DFT results

Within r²SCAN, the Sm$_{2}$RhAg(3 3 1) surface (space group Fm$\bar{3}$m) is found to have a surface energy of 1.03 J/m².
The (331) surface of Bi2Ti2O7 (space group Fd-3m) was studied in r²SCAN, where its surface energy equals 0.70 J/m².
Within r2SCAN+rVV10, Ge$_{3}$Te$_{2}$Cl$_{6}$ (space group P$\bar{3}$) (wavelength: 555, thickness: 200) is found to have a contrast of the reflectance between polarisations at 555 nm of 2 points.
Within r²SCAN, BiMnPtO$_{5}$ (space group Pbam) is found to have a largest atomic moment of 3.20 μB, a magnetisation of 0.00 T and a lead of parallel spins over the best other order of -31 meV per magnetic atom.
The (104) surface of La2Rh3CuGe4 (space group P-4m2) was studied in r²SCAN, where its surface energy equals 1.14 J/m².
HgInSbTe (space group I2$_{1}$2$_{1}$2$_{1}$) was studied in r²SCAN (remark: without spin-orbit coupling), where its calculated band gap equals 0.00 eV.
Within r²SCAN, ordered LuI$_{2.5}$Cl$_{0.5}$ (space group F222) is found to have a bulk modulus of 6 GPa.
TaW (space group Pm$\bar{3}$m) was studied in G₀W₀@r2SCAN, where its lifetime of electrons at 2 eV by G0W0 equals 14.3 fs, its inelastic mean free path of electrons at 2 eV by G0W0 equals 9.7 nm, its inelastic mean free path of electrons at 5 eV by G0W0 equals 1.3 nm, its lifetime of holes at 2 eV by G0W0 equals 4.4 fs and its inelastic mean free path of holes at 2 eV by G0W0 equals 1.6 nm.
Within r²SCAN, the PdSn$_{2}$O$_{6}$(1 1 1) surface (space group P4$_{2}$/mnm) (remark: may be polar) is found to have a surface energy of 1.67 J/m².
the Zr$_{5}$Zn$_{4}$(2 1 9) surface (space group I4/mmm) was studied in r²SCAN, where its surface energy equals 1.86 J/m².
Within TASK, ordered ZnZr$_{0.5}$Ti$_{0.5}$N$_{2}$ (space group Pmc2$_{1}$) is found to have a calculated excess of the least direct gap over the band gap in TASK of 0.16 eV.
PrVO4 (space group I41/amd) was studied in r2SCAN+U (remark: 4f levels left out), where its calculated band gap equals 3.42 eV. When it is measured, the band gap is 3.06 eV (optical absorption).
Within r2SCAN+U, TiTaVO$_{6}$ (space group I4$_{1}$md) is found to have a net magnetic moment of 0.00 μB per atom.
Within r²SCAN, Sr2AlIrO6 (space group Fm-3m) is found to have a shear modulus of 102 GPa and a Young's modulus of 259 GPa.
Within HSEsol, thoreaulite (SnTa$_{2}$O$_{6}$) is found to have a volume of 12.7 Å³ per atom. In experiments on SnTa2O6 (Cc), the volume is 12.85 Å³/atom (diffraction).
ordered Ga$_{0.5}$Al$_{0.5}$SiAs (space group Pmn2$_{1}$) was studied in r2SCAN+rVV10, where its shear modulus equals 52 GPa and its Young's modulus equals 130 GPa.
In$_{2}$SnSb$_{2}$Te$_{2}$ (space group R$\bar{3}$m) (spin-unpolarized) was studied in r²SCAN, where its formation energy equals -0.21 eV per atom.
Within r²SCAN, Co$_{4}$Ge$_{3}$Sb$_{6}$Te$_{3}$ (space group R$\bar{3}$) (temperature: 300) is found to have a lattice thermal conductivity in its best direction at 300 K by the Boltzmann equation in r2SCAN of 5.15 W/(m K), a mean lattice thermal conductivity with one isotope of each element at 300 K by the Boltzmann equation in r2SCAN of 4.93 W/(m K), a share of the heat-carrying phonons' scattering that is by four-phonon collisions at 300 K by the Boltzmann equation in r2SCAN of 5.6 %, a free path beyond which half of the heat is carried at 300 K by the Boltzmann equation in r2SCAN of 111.4 nm, a lattice thermal conductivity along a at 300 K by the Boltzmann equation in r2SCAN of 4.71 W/(m K) and a lattice thermal conductivity along b at 300 K by the Boltzmann equation in r2SCAN of 4.71 W/(m K). As measured, CoSb1.5Ge0.75Te0.75 (alloy, skutterudite) has a thermal conductivity of 3.82 W/(m K) (298 K, lattice part).
Within r²SCAN, stannite copper zinc germanium sulfide is found to have a lattice thermal conductivity along a at 300 K by the Boltzmann equation in r2SCAN of 9.76 W/(m K), a lattice thermal conductivity along b at 300 K by the Boltzmann equation in r2SCAN of 9.76 W/(m K), a lattice thermal conductivity along c at 300 K by the Boltzmann equation in r2SCAN of 8.49 W/(m K), a free path beyond which half of the heat is carried at 300 K by the Boltzmann equation in r2SCAN of 171.0 nm, a mean lattice thermal conductivity with one isotope of each element at 300 K by the Boltzmann equation in r2SCAN of 9.44 W/(m K) and a share of the heat-carrying phonons' scattering that is by four-phonon collisions at 300 K by the Boltzmann equation in r2SCAN of 13.7 %.
Within r²SCAN, the GdAu$_{3}$O$_{6}$(0 0 1) surface (space group I4$_{1}$/a) is found to have a surface energy of 1.39 J/m².
Within AMSET without the carriers' screening of phonons (r2SCAN's bands fitted to HSE06's, with spin-orbit coupling), Sn$_{3}$Te$_{2}$Se (space group Pnma) (temperature: 900, bands: hse06, carriers: electrons, doping: 19) is found to have a share of polar phonons in the pure crystal's scattering of electrons at 900 K of 77 %, a rate at which polar phonons scatter electrons in the pure crystal at 900 K of 144.5 per ps and a Seebeck coefficient with 10¹⁹ electrons per cm³ at 900 K by AMSET of -439 μV/K.
Within r²SCAN, tetragonal CeC2 (space group I4/mmm) (no spin) is found to have a volume of 14.9 Å³ per atom. Experimentally, CeC2 (I4/mmm) has a volume of 16.21 Å³/atom (diffraction).
Within r²SCAN, TlTaO$_{3}$ (space group P2$_{1}$/c) is found to have a volume of 16.6 Å³ per atom.
Within r²SCAN, GeO (space group P212121) is found to have a formation energy of -1.17 eV per atom. Experimentally, GeO (amorphous) has a formation enthalpy of -60.8 kcal/mol, or -1.32 eV/atom (Knudsen mass spectrometry).
Within r2SCAN+rVV10, the (110) surface of AgSn2Sb3 (space group Cc) is found to have a surface energy of 0.56 J/m².
YTa2NbO6 (space group Ama2) was studied in r²SCAN, where its volume equals 12.7 Å³ per atom.
NaLiZnTe$_{2}$ (space group P3m1) was studied in r²SCAN, where its net magnetic moment equals 0.00 μB per atom.
Within r²SCAN, RbNi$_{2}$P$_{2}$ (space group I4/mmm) is found to have a formation energy of -0.56 eV per atom.
YWN$_{3}$ (space group Pnma) (temperature: 300) was studied in Boltzmann equation in PET-MAD, on a structure that the potential relaxed and DFT didn't, where its mean lattice thermal conductivity at 300 K by the Boltzmann equation in a learned potential equals 4.92 W/(m K), its lattice thermal conductivity in its best direction at 300 K by the Boltzmann equation in a learned potential equals 6.63 W/(m K), its lattice thermal conductivity in its worst direction at 300 K by the Boltzmann equation in a learned potential equals 3.06 W/(m K), its ratio of the best direction's lattice thermal conductivity to the worst's at 300 K by the Boltzmann equation in a learned potential equals 2.17, its mean lattice thermal conductivity with one isotope of each element at 300 K by the Boltzmann equation in a learned potential equals 4.92 W/(m K) and its mean width of the phonons, as a share of their frequency, at 300 K by the Boltzmann equation in a learned potential equals 3.19 %.
Within r²SCAN, zircon (ZrSiO$_{4}$) is found to have a scattering efficiency of the strongest Raman line above 50 cm⁻¹ of 99.0 10⁻⁹ per cm and steradian, a scattering efficiency of all the Raman lines above 50 cm⁻¹, longitudinal ones aside of 305.1 10⁻⁹ per cm and steradian, a share of the strongest Raman line in the spectrum's area of 32 % and a highest vibration at Γ, without the longitudinal shift of 1024 cm⁻¹. In experiments on it, the highest zone-centre phonon is 1008 cm⁻¹ (zircon, tetragonal, Raman spectroscopy).
delafossite CuInO2 (space group R-3m) was studied in r2SCAN+U, where its highest vibration at Γ, without the longitudinal shift equals 665 cm⁻¹, its share of the strongest infrared line in the strength of all equals 62 %, its strength of the strongest infrared line equals 1086 km/mol per formula unit, its strength per volume of all the infrared lines equals 31.99 km/mol per Å³ and its frequency of the strongest infrared line equals 377 cm⁻¹. Measurements on it find a highest zone-centre phonon of 678 cm⁻¹ (3-layer polytype, powder, Raman).
Within isotropic Eliashberg theory in r2SCAN, Zr6ON2 (space group Pnnm) is found to have a superconducting temperature by isotropic Eliashberg theory of 4.5 K.